| Formula | Space group | Case | experimental value | Method | Remark | Result |
|---|---|---|---|---|---|---|
| ordered Hg0.625Zn0.375Te | No. 1 | - | - | DFT-r2SCAN | - | cell parameter a 4.512 Å; unit cell dimension b 10.13 Å; lattice constant c 11.96 Å |
| Ag2Cu5(11-20) slab | No. 166 | film thickness 4.0 Å | - | DFT-HSE06 | doubtful: it includes the strain energy of another functional's geometry | surface energy 1.15 J m⁻² |
| ordered GeS1.5Se0.5 | No. 8 | P-on-S substitution (P_S) (site 2 of 3), doped with 16.7% phosphorus | - | M05 | - | calculated maximum bandgap in the neighbourhood of the Fermi energy 2.299 eV; calculated energy separation between the highest filled and lowest empty states 2.299 eV; total spin moment per cell 1 μ_B; maximum site-projected spin moment 0.349 μ_B |
| SbSc5Sn2 | No. 140 | neutral Sc vacancy (V_Sc) (11-fold site), calculated in a cell of 32 atoms | - | BLYP | doubtful: the average over energy may be far from the value at the Fermi level itself, and can even change the other way | DOS within ~0.4 eV of EF 1.149 states/eV per atom |
| Ni5Ta | No. 216 | neutral Ni vacancy (V_Ni) (16-fold site), calculated in a cell of 24 atoms | - | DFT-PBEsol | - | average outward displacement of the defect's nearest neighbors 0.005 Å; displacement d_max of the most displaced host atom 0.022 Å |
| InPd2RhSn2Y3(110) slab | No. 38 | film thickness 7.1 Å | - | DFT-PBEsol | - | work function 3.54 eV |
| ordered Cs0.25Rb0.75Au(11-20) slab | No. 166 | film thickness 11.5 Å | - | DFT-r2SCAN | - | calculated VBM–CBM gap 1.23 eV |
| ordered SrZr0.5Ti0.5O3 | No. 12 | neutral Zr vacancy (V_Zr), calculated in a cell of 40 atoms | - | DFT-r2SCAN | doubtful: the moment doesn't fit the electron count, so bands are partly filled on this k-mesh | total spin moment per cell 3.778 μ_B; maximum site-projected spin moment 0.725 μ_B |
| HfN6Y5(010) slab | No. 12 | film thickness 15.2 Å | - | DFT-HSE06 | - | calculated VBM–CBM gap 0.00 eV |
| HfS | I41md | (110) surface, 17.9 Å film | - | DFT-HSE06 | - | calculated VBM–CBM gap 0.33 eV |
| NpSi3 | No. 123 | Ta-on-Np substitution (Ta_Np), 1-in-8 replacement | - | DFT (LDA) | - | DOS within ~0.4 eV of EF 1.124 states/eV per atom; electron spin polarization in an energy window around EF 8.86 %; total spin moment per cell 2.603 μ_B; maximum site-projected spin moment 2.227 μ_B |
| Al3CoSc3Sn2 | No. 157 | Ga-on-Al substitution (Ga_Al), 1-in-9 replacement | - | DFT-HSE06 | - | ΔE_sub 0.11 eV |
| Cr2HgSe4 | No. 227 | - | ordered moment = 3 μB (for Cr, 2 K, saturation magnetization per Cr ion) | DFT-HSE06 | - | DOS within ~0.4 eV of EF 0.018 states/eV per atom; maximum site-projected spin moment 3.163 μ_B |
| Au4In4Sn3Bi | Pm | - | - | PET-MAD-S 1.6 (machine-learned potential) | - | B0 63 GPa |
| LiBaBO3 | P21/c | Zn substituting for B, 1 in 8 | - | DFT-HSE06 | - | calculated maximum bandgap in the neighbourhood of the Fermi energy 4.489 eV; calculated energy separation between the highest filled and lowest empty states 1.385 eV; total spin moment per cell 1 μ_B; maximum site-projected spin moment 0.413 μ_B |
| Co2PtNi | I4/mmm | - | - | HSE12s | - | total magnetic moment per atom 1.42 μ_B/atom |